formula  method  volume per atom [Å³ per atom]  observed
trirutile MgSb2O6  PET-OMat-S+D3(BJ) (machine-learned potential)  11.4  volume = 10.97 Å³/atom (diffraction)